Simulation summary

PBEsol run on tetragonal Pt₂NiAg (1 1 0) in No. 123, 7.7 Å film finished: magnetization M = 0.32 μ_B/atom
SCAN run on monoclinic Al₃Ga₂N₃As₂ in No. 5 (remark: doubtful: it includes the strain energy of another functional's geometry) finished: Ga₅N₃As₂–Al₅N₃As₂ mixing energy (C2 endmembers as reference) = 33.56 meV/atom
BEEF-vdW run on SrS₃, slab model of the (100) surface, about 13 Å thick, with Te for the outermost S finished: CBM depth below vacuum = 4.24 eV
r²SCAN+SOC run on trigonal Pt₄Cu₃Al₃ in No. 156 finished: density of states within about 0.4 eV of the Fermi energy = 0.344 states/eV per atom
LDA run on monoclinic CuAsF₅ in No. 15, free-standing 2D crystal, 1 layer (remark: not the ground state) finished: largest local spin magnetic moment μ_spin = 0.000 μB
r2SCAN run on triclinic Ga₇N₃Sb₃As in No. 1 finished: calculated electronic band gap = 0.17 eV
WC run on cubic TiNb₂Sn (1 1 0) in No. 216, 4.6 Å film (remark: doubtful: it includes the strain energy of another functional's geometry) finished: surface formation energy = 1.82 J/m2
PBEsol run on trigonal Y₃SeS₂ in No. 164, neutral vacant Y site (next to 6 S), 24-atom cell, from the pure elements (remark: doubtful) finished: defect formation enthalpy ΔHf = 1.62 eV
HSE06 run on Ta4Mo3 in C2/m, (100) surface, 5.1 Å film finished: calculated electronic band gap = 0.00 eV
HSE06 run on tetragonal Mg₂NiAg (1 1 0) in No. 123, 19.5 Å film finished: density of states within about 0.2 eV of the Fermi energy = 0.339 states/eV per atom
HSE06 run on orthorhombic Sc₂HfNiCu₂Al₃ (0 1 0) in No. 38, 6.0 Å film (remark: doubtful: it includes the strain energy of another functional's geometry) finished: surface formation energy = 1.84 J/m2
HSE06+D3(BJ) run on monoclinic RhSb₃Se₃S₅ in No. 8 (remark: doubtful: it includes the strain energy of another functional's geometry) finished: E_form = -0.32 eV atom⁻¹
r²SCAN+D4 run on monoclinic In₂TeSe in No. 8, free-standing 2D crystal, 1 layer finished: E_form = -0.42 eV atom⁻¹
LDA run on trigonal TlCdAsBr₆ (112̄0) in No. 149, 6.9 Å film finished: E_vac − E_VBM = 6.97 eV
PBEsol+SOC run on tetragonal Mg₆LaCu₂ in No. 123, Mn at the Cu position, 25% Mn finished: cell spin magnetic moment = 3.371 μB, largest local spin magnetic moment μ_spin = 3.553 μB, maximum absolute site-resolved orbital moment m_orb = 0.006 μB
evGW0@r²SCAN run on K4IBrCl2F4 in Amm2 finished: calculated electronic band gap = 5.98 eV
r2SCAN run on orthorhombic Fe₂Co₇Si₃ in No. 71 finished: magnetization M = 1.25 μ_B/atom
r²SCAN+D3(BJ) run on monoclinic WMo₂SnS₈ in No. 6 finished: mean interlayer spacing ⟨d⟩ = 6.111 Å
PBEsol run on orthorhombic TiTa in No. 65 finished: E_form = 0.08 eV atom⁻¹
r2SCAN run on tetragonal YbNi₂P₂ in No. 139 finished: length of lattice vector a = 3.834 Å, lattice parameter c = 9.327 Å, density ρ = 8.535 g/cm3, average nearest-neighbor distance = 2.393 Å, min. internuclear distance = 2.256 Å; vs measured: a = 3.833, c = 9.325 Å
r2SCAN run on orthorhombic K₂Ni₃S₄ (0 1 0) in No. 70, 5.0 Å film finished: magnetization M = 0.22 μ_B/atom
HSE06 run on monoclinic BiBO₃ in No. 14 finished: min. internuclear distance = 1.373 Å
r2SCAN run on orthorhombic Zr₃NiO in No. 63 finished: density of states within about 0.4 eV of the Fermi energy = 0.664 states/eV per atom
HSE06 run on akimotoite (MgSiO₃) in No. 148, Pb at the Mg position, 1 in 8 finished: calculated largest gap near EF = 5.443 eV, calculated energy separation between the highest filled and lowest empty states = 5.443 eV; vs measured: undoped MgSiO3 (enstatite, Pbca): band gap 8.8 eV (300 K, normal-incidence specular reflectance)